Simulation summary

Sr3Ti2ZrO9 (#164), +2.4% biaxial strain in the (0001) plane by r²SCAN => V/N 13.1 Å³ per atom
InAlSb2 (R3m) by PBEsol => V/N 31.7 Å³ per atom
Mg3ZnO4 (#129), -0.75% biaxial strain in the (001) plane by PET-OMAD-S (machine-learned potential) => elastic strain energy 1.050 meV atom⁻¹, avg. in-plane stress (+ = tension) -2.417 GPa
hexagonal yttrium(III) oxide (#164) by SevenNet-0 (machine-learned potential) => V/N 13.9 Å³ per atom [lab value: Y2O3 (Ia-3): volume = 14.91 Å³/atom (diffraction)]
NaCaAt3 (P63/mmc) by LAK => calculated smallest direct gap 1.921 eV
SrCdF4 (I41/a) by PBEsol => average electron effective mass 0.52 m_e
rock salt tin monotelluride by r²SCAN => V/N 32.3 Å³ per atom [lab value: volume = 31.55 Å³/atom (diffraction)]
Nb5Mo (Cmmm), -2.4% uniaxial strain along [010] by HSE06 (remark: doubtful: differences from other cells or methods may come from unequal k-meshes, smearings or other settings) => lowest zone-center optical phonon frequency (negative if imaginary) 122.7 cm-1
AgTlSe2O8 (#12) by PET-MAD-S 1.6 (machine-learned potential) => lowest zone-center optical phonon frequency (negative if imaginary) 20.08 cm-1
Cu2ZnBr4 (#111), at 4.5 GPa by r²SCAN (remark: without LO-TO splitting) => highest optical phonon frequency at Γ 232 cm-1
TaMo5 (#65), at 10 GPa by HSEsol => density of electronic states g(E) within roughly 0.2 eV on either side of the Fermi level 0.410 states/eV per atom
KSePS (#9) by PBEsol => directionally averaged hole effective mass (harmonic mean) 1.564 m_e, isotropic shear modulus μ (Hill approximation) 5.55 GPa, VRH Young's modulus 14.42 GPa, maximum phonon frequency at Γ (simulation cell) 548.6 cm-1, ν (Hill average) 0.299, longitudinal wave velocity of the polycrystalline aggregate 2.692 km/s
Ba2LiAuAs2 (P-6m2) by PBEsol => density of electronic states g(E) within roughly 0.2 eV on either side of the Fermi level 0.025 states/eV per atom
CdZn3Se3Te (R3m), on the lattice of MgZn3Se3Te by PBEsol => calculated smallest direct gap 0.520 eV
RhCu2In (#123), +2.4% uniaxial strain along [001] by PBEsol => lowest zone-center optical phonon frequency (negative if imaginary) 117.2 cm-1
nickel disilicide (NiSi2) (#123) by PBEsol (remark: without LO-TO splitting) => highest optical phonon frequency at Γ 475 cm-1